Simulation summary

## BiSb₃S₃Te₃, Sn incorporated on the Sb sublattice (site 2 of 3) in a sheet, 1/6 substitution
PBEsol results
remark: doubtful
net spin moment of the cell: 0.318 μB
largest spin moment on one atom: 0.042 μB

## PbSnS₃, atomically thin sheet
rev-vdW-DF2 results
lattice constant a: 3.800 Å
lattice constant b: 6.570 Å
mean distance to the nearest neighbour: 2.643 Å
height between the outermost atoms: 7.196 Å
mean distance from S to its 3 nearest neighbours: 2.644 Å

## CoNiSi₄ (P4/mmm), (101) face, 6.2 Å thick layer
PBE+rVV10L results
remark: doubtful
density of states within about 0.2 eV of the Fermi level: 0.222 states/eV per atom

## wurtzite magnesium telluride
HSE06@PBE results
calculated band gap: 3.28 eV
experiment: band gap = 3.49 eV (β, wurtzite, direct)

## iron triantimonide skutterudite, neutral Fe vacancy defect, calculated in a cell of 32 atoms
PBE results
mean outward shift of the defect site's first shell of neighbours: 0.053 Å
largest shift of a host atom: 0.131 Å

## MgPb₄Se₃Te₂ (Cm)
SevenNet-0 (machine-learned potential) results
formation energy: -0.60 eV/atom

## θ-alumina (C2/m), (001) face, 10.9 Å thick layer
HSE06 results
calculated band gap: 4.42 eV
experiment: bulk Al2O3 (θ, C2/m): band gap = 7.4 eV

## In₄GaAlP₆ (Pm)
PBE results
electron effective mass: 0.08 m_e

## 3R-tungsten disulfide, atomically thin sheet, number of layers: 2
HSE06@PBE results
remark: doubtful
electron affinity: 3.53 eV

## In₂AsBi (P4mm)
PET-OMat-S (machine-learned potential) results
remark: doubtful: it includes the strain energy of another functional's geometry
formation energy: 0.05 eV/atom

## PbSn₃O₈ (Cmmm), (010) face, 10.4 Å thick layer
PBE+D3(BJ) results
ionization potential: 7.21 eV

## NbMoAs₂ (Imm2), (100) face, 5.0 Å thick layer
PBE results
work function: 4.46 eV

## WSiC₂ (P6₃mc), (112̄0) face, 4.7 Å thick layer
SevenNet-l3i5 (machine-learned potential) results
surface energy: 2.71 J/m2

## WMoO₆ (Cmm2)
WC results
remark: doubtful: it includes the strain energy of another functional's geometry
formation energy: -2.09 eV/atom

## In₃Ga₂PAs₄ (R3m), (112̄0) face, 8.4 Å thick layer
PBE results
calculated band gap: 0.97 eV

## orthorhombic lanthanum scandate (Pnma), neutral O vacancy defect (5-fold site), calculated in a cell of 40 atoms
PBEsol results
mean outward shift of the defect site's first shell of neighbours: 0.026 Å
largest shift of a host atom: 0.064 Å

## GeSiO₄ (Pc), neutral Si vacancy defect, calculated in a cell of 24 atoms
PBEsol results
mean outward shift of the defect site's first shell of neighbours: -0.252 Å
largest shift of a host atom: 0.733 Å

## zinc-blende gallium antimonide, neutral Ga vacancy defect, supercell of 32 atoms, under gallium-rich conditions
PBE results
remark: doubtful
formation energy: 1.62 eV

## Sc₆CdIn (P6̄m2), neutral Cd-on-Sc antisite (site 2 of 2), calculated in a cell of 24 atoms
r2SCAN results
remark: doubtful
density of states within about 0.4 eV of the Fermi level: 1.156 states/eV per atom

## CdZn₄Se₅ (R3m)
RPBE results
calculated widest gap near the Fermi level: 0.884 eV
calculated gap between filled and empty levels: 0.884 eV
experiment: Cd0.2Zn0.8Se (alloy, zincblende, F-43m): band gap = 2.37 eV (film, 300 K, spectroscopic ellipsometry)

## ScInGa₂N₄ (Pm)
r2SCAN results
remark: doubtful: it includes the strain energy of another functional's geometry
formation energy: -0.77 eV/atom

## BiSb₃Se₂Te₄ (Cm)
PET-OMAD-S+D3(BJ) (machine-learned potential) results
formation energy: -0.18 eV/atom

## Ga₃P₂As (Imm2), (010) face, 5.9 Å thick layer
PBE results
electron affinity: 4.83 eV

## BaAg2S2 (P-3m1)
HSE06@PBE results
calculated band gap: 1.90 eV